{"compound": "GeSi4C4Sn", "space_group": "I-4", "system": "+1.5% uniaxial strain along [001]", "method": "r²SCAN", "lattice parameter a [Å]": 7.400, "lattice parameter c [Å]": 4.827, "theoretical density [g cm⁻³]": 4.419, "average nearest-neighbor distance [Å]": 1.984, "min. Si–1NN distance [Å]": 1.917, "first-shell Si bond distance (max.) [Å]": 1.939}
{"compound": "Ta5MoN6", "space_group": "Imm2", "method": "r²SCAN", "lattice parameter a [Å]": 5.782, "cell parameter along the b axis [Å]": 9.000, "lattice parameter c [Å]": 5.198, "theoretical density [g cm⁻³]": 13.32, "average nearest-neighbor distance [Å]": 2.071}
{"compound": "ordered MgS0.25Se0.75", "space_group": "Pm-3m", "method": "r²SCAN", "lattice parameter a [Å]": 5.400, "theoretical density [g cm⁻³]": 3.861, "average nearest-neighbor distance [Å]": 2.700, "min. Mg–1NN distance [Å]": 2.700, "first-shell Mg bond distance (max.) [Å]": 2.700}
{"compound": "Sc2Cl2I3Br", "space_group": "P1", "method": "r2SCAN+D3(BJ)", "lattice parameter a [Å]": 6.702, "cell parameter along the b axis [Å]": 6.855, "lattice parameter c [Å]": 7.083, "theoretical density [g cm⁻³]": 3.757, "average nearest-neighbor distance [Å]": 2.658}
{"compound": "Sn4PbSe5", "space_group": "I4/m", "system": "at 8 GPa", "method": "GGA-PBEsol", "lattice parameter a [Å]": 9.112, "lattice parameter c [Å]": 5.761, "theoretical density [g cm⁻³]": 7.477, "average nearest-neighbor distance [Å]": 2.859, "min. Sn–1NN distance [Å]": 2.853, "first-shell Sn bond distance (max.) [Å]": 2.882}
{"compound": "TaFePtPd", "space_group": "I-4m2", "method": "r²SCAN", "lattice parameter a [Å]": 3.856, "lattice parameter c [Å]": 7.958, "theoretical density [g cm⁻³]": 15.11, "average nearest-neighbor distance [Å]": 2.727, "min. Fe–1NN distance [Å]": 2.727, "first-shell Fe bond distance (max.) [Å]": 2.770}
{"compound": "YOCl", "space_group": "R-3m", "method": "HSE06+D3", "lattice parameter a [Å]": 3.778, "lattice parameter c [Å]": 28.33, "theoretical density [g cm⁻³]": 3.992, "average nearest-neighbor distance [Å]": 2.430, "observed": "a = 3.776, c = 27.95 Å (trigonal, YOF type, single crystal)"}
{"compound": "BaSrAu4Ag2Zn4", "space_group": "C2/m", "method": "r²SCAN", "lattice parameter a [Å]": 16.55, "cell parameter along the b axis [Å]": 4.514, "lattice parameter c [Å]": 7.793, "theoretical density [g cm⁻³]": 9.631, "average nearest-neighbor distance [Å]": 2.772, "angle β between the conventional lattice vectors a and c [°]": 118.0}
{"compound": "RbScO2", "space_group": "P63/mmc", "system": "at 3 GPa", "method": "r²SCAN", "lattice parameter a [Å]": 3.223, "lattice parameter c [Å]": 12.66, "theoretical density [g cm⁻³]": 4.737, "average nearest-neighbor distance [Å]": 2.311, "shortest Sc nearest-neighbor distance [Å]": 2.148, "observed": "RbScO2 (P63/mmc) at ambient pressure: a = 3.251, c = 12.786 Å (diffraction)"}
{"compound": "SiSe2", "space_group": "Ibam", "system": "at 2 GPa", "method": "HSE06+D3", "lattice parameter a [Å]": 5.637, "cell parameter along the b axis [Å]": 9.490, "lattice parameter c [Å]": 5.765, "theoretical density [g cm⁻³]": 4.006, "average nearest-neighbor distance [Å]": 2.265, "min. Se–1NN distance [Å]": 2.265, "observed": "SiSe2 (Ibam): a = 5.998 Å (structure determination, on the paper's own axes); SiSe2 (Ibam) at ambient pressure: density 3.65 g/cm³"}
{"compound": "Ga4AlP4As", "space_group": "Imm2", "system": "+1.6% biaxial strain in the (010) plane", "method": "r²SCAN", "lattice parameter a [Å]": 3.952, "cell parameter along the b axis [Å]": 3.860, "lattice parameter c [Å]": 27.92, "theoretical density [g cm⁻³]": 3.936, "average nearest-neighbor distance [Å]": 2.388, "min. Ga–1NN distance [Å]": 2.378}
{"compound": "FrYSe2", "space_group": "R-3m", "system": "+1.6% uniaxial strain along [11-20]", "method": "HSE", "lattice parameter a [Å]": 4.264, "lattice parameter c [Å]": 25.37, "theoretical density [g cm⁻³]": 5.802, "average nearest-neighbor distance [Å]": 3.086, "min. Fr–1NN distance [Å]": 3.659, "first-shell Fr bond distance (max.) [Å]": 3.663}
{"compound": "Cu2PS4", "space_group": "I-42m", "system": "+2.4% biaxial strain in the (001) plane", "method": "r²SCAN", "lattice parameter a [Å]": 5.607, "lattice parameter c [Å]": 8.734, "theoretical density [g cm⁻³]": 3.462, "average nearest-neighbor distance [Å]": 2.121, "min. S–1NN distance [Å]": 2.057, "first-shell S bond distance (max.) [Å]": 2.283}
{"compound": "Sc2S3", "space_group": "C2/m", "system": "-0.75% uniaxial strain along [010]", "method": "r²SCAN", "lattice parameter a [Å]": 13.85, "cell parameter along the b axis [Å]": 3.692, "lattice parameter c [Å]": 8.626, "theoretical density [g cm⁻³]": 2.905, "average nearest-neighbor distance [Å]": 2.511, "min. Sc–1NN distance [Å]": 2.453, "observed": "unstrained Sc2S3 (Fddd): density 2.89 g/cm³ (pycnometer)"}
{"compound": "AlSiCN", "space_group": "P3m1", "method": "r²SCAN", "lattice parameter a [Å]": 3.089, "lattice parameter c [Å]": 5.020, "theoretical density [g cm⁻³]": 3.245, "average nearest-neighbor distance [Å]": 1.846, "min. Al–1NN distance [Å]": 1.898, "first-shell Al bond distance (max.) [Å]": 2.002}
{"compound": "PrCo2B2", "space_group": "I4/mmm", "method": "GGA-PBEsol", "lattice parameter a [Å]": 3.529, "lattice parameter c [Å]": 9.554, "theoretical density [g cm⁻³]": 7.825, "average nearest-neighbor distance [Å]": 2.167, "average distance d_avg from Co to the 4 nearest atoms [Å]": 1.983, "observed": "a = 3.6, c = 9.946 Å (body-centred tetragonal, polycrystal, XRD Rietveld refinement)"}
{"compound": "Au3Ag2In", "space_group": "P-6m2", "method": "r²SCAN", "lattice parameter a [Å]": 3.003, "lattice parameter c [Å]": 14.10, "theoretical density [g cm⁻³]": 13.90, "average nearest-neighbor distance [Å]": 2.897, "min. In–1NN distance [Å]": 2.980, "first-shell In bond distance (max.) [Å]": 3.003}
{"compound": "ScAl3N4", "space_group": "P3m1", "system": "-0.5% biaxial strain in the (0001) plane", "method": "r²SCAN", "lattice parameter a [Å]": 3.179, "lattice parameter c [Å]": 10.32, "theoretical density [g cm⁻³]": 3.344, "average nearest-neighbor distance [Å]": 1.911, "min. N–1NN distance [Å]": 1.882, "first-shell N bond distance (max.) [Å]": 2.162}
{"compound": "Pd2Cu2InSn", "space_group": "I4mm", "system": "+1.6% biaxial strain in the (110) plane", "method": "r²SCAN", "lattice parameter a [Å]": 3.801, "lattice parameter c [Å]": 14.05, "theoretical density [g cm⁻³]": 9.384, "average nearest-neighbor distance [Å]": 2.650, "min. Pd–1NN distance [Å]": 2.617, "first-shell Pd bond distance (max.) [Å]": 2.889}
{"compound": "TiMoS2Se2", "space_group": "P-6m2", "method": "r2SCAN+rVV10", "lattice parameter a [Å]": 3.322, "lattice parameter c [Å]": 12.52, "theoretical density [g cm⁻³]": 5.077, "average nearest-neighbor distance [Å]": 2.482}
{"compound": "HgGaBr4", "space_group": "P-1", "system": "at 6 GPa", "method": "r2SCAN+D3(BJ)", "lattice parameter a [Å]": 6.275, "cell parameter along the b axis [Å]": 6.206, "lattice parameter c [Å]": 9.237, "theoretical density [g cm⁻³]": 6.490, "average nearest-neighbor distance [Å]": 2.343, "min. Hg–1NN distance [Å]": 2.534}
{"compound": "Pb3ZnSTe2Se", "space_group": "Pm", "system": "-1.2% uniaxial strain along [001]", "method": "HSE", "lattice parameter a [Å]": 7.610, "cell parameter along the b axis [Å]": 4.387, "lattice parameter c [Å]": 7.654, "theoretical density [g cm⁻³]": 6.991, "average nearest-neighbor distance [Å]": 2.703, "min. S–1NN distance [Å]": 2.769}
{"compound": "LiYI4", "space_group": "C2/m", "method": "HSE06+D3", "lattice parameter a [Å]": 16.07, "cell parameter along the b axis [Å]": 4.324, "lattice parameter c [Å]": 7.425, "theoretical density [g cm⁻³]": 4.378, "average nearest-neighbor distance [Å]": 2.998, "angle β between the conventional lattice vectors a and c [°]": 117.4}
{"compound": "TaRhPt", "space_group": "Imm2", "method": "r²SCAN", "lattice parameter a [Å]": 2.861, "cell parameter along the b axis [Å]": 3.779, "lattice parameter c [Å]": 8.569, "theoretical density [g cm⁻³]": 17.17, "average nearest-neighbor distance [Å]": 2.743}
{"compound": "GaAlAsSb", "space_group": "Pmm2", "method": "r²SCAN", "lattice parameter a [Å]": 4.184, "cell parameter along the b axis [Å]": 4.189, "lattice parameter c [Å]": 5.918, "theoretical density [g cm⁻³]": 4.696, "average nearest-neighbor distance [Å]": 2.530, "min. As–1NN distance [Å]": 2.494}
{"compound": "BaFeRhP2", "space_group": "I-4m2", "method": "r²SCAN", "lattice parameter a [Å]": 3.875, "lattice parameter c [Å]": 12.59, "theoretical density [g cm⁻³]": 6.289, "average nearest-neighbor distance [Å]": 2.489}
{"compound": "stannite Cu2ZnSiTe4", "space_group": "I-42m", "system": "-1.5% uniaxial strain along [110]", "method": "r²SCAN", "lattice parameter a [Å]": 5.934, "lattice parameter c [Å]": 12.00, "theoretical density [g cm⁻³]": 5.747, "average nearest-neighbor distance [Å]": 2.564, "min. Zn–1NN distance [Å]": 2.655, "first-shell Zn bond distance (max.) [Å]": 2.670, "observed": "unstrained Cu2ZnSiTe4 (stannite, I-42m): density 5.77 g/cm³ (300 K, X-ray); unstrained Cu2ZnSiTe4 (tetragonal, I-42m): a = 5.98, c = 11.78 Å"}
{"compound": "Ba2N2F", "space_group": "C2/c", "method": "r²SCAN", "lattice parameter a [Å]": 13.91, "cell parameter along the b axis [Å]": 4.180, "lattice parameter c [Å]": 7.036, "theoretical density [g cm⁻³]": 5.391, "average nearest-neighbor distance [Å]": 2.085, "angle β between the conventional lattice vectors a and c [°]": 104.3}
{"compound": "HgZn3SeTe3", "space_group": "Pmm2", "method": "HSE", "lattice parameter a [Å]": 4.337, "cell parameter along the b axis [Å]": 8.715, "lattice parameter c [Å]": 6.110, "theoretical density [g cm⁻³]": 6.173, "average nearest-neighbor distance [Å]": 2.607, "min. Te–1NN distance [Å]": 2.653}
{"compound": "V2S3", "space_group": "R-3c", "system": "at 4 GPa", "method": "r²SCAN", "lattice parameter a [Å]": 5.619, "lattice parameter c [Å]": 16.57, "theoretical density [g cm⁻³]": 4.356, "average nearest-neighbor distance [Å]": 2.307, "min. V–1NN distance [Å]": 2.307, "first-shell V bond distance (max.) [Å]": 2.364, "observed": "V2S3 (phase not stated) at ambient pressure: density 4.72 g/cm³ (294 K)"}
{"compound": "In2Ga3Sb5", "space_group": "R3m", "method": "r²SCAN", "lattice parameter a [Å]": 4.456, "lattice parameter c [Å]": 54.75, "theoretical density [g cm⁻³]": 5.542, "average nearest-neighbor distance [Å]": 2.691}
{"compound": "Pb5Se4Te", "space_group": "R-3m", "system": "-2% biaxial strain in the (0001) plane", "method": "HSE", "lattice parameter a [Å]": 4.323, "lattice parameter c [Å]": 55.13, "theoretical density [g cm⁻³]": 8.260, "average nearest-neighbor distance [Å]": 3.085, "min. Pb–1NN distance [Å]": 3.067, "first-shell Pb bond distance (max.) [Å]": 3.208}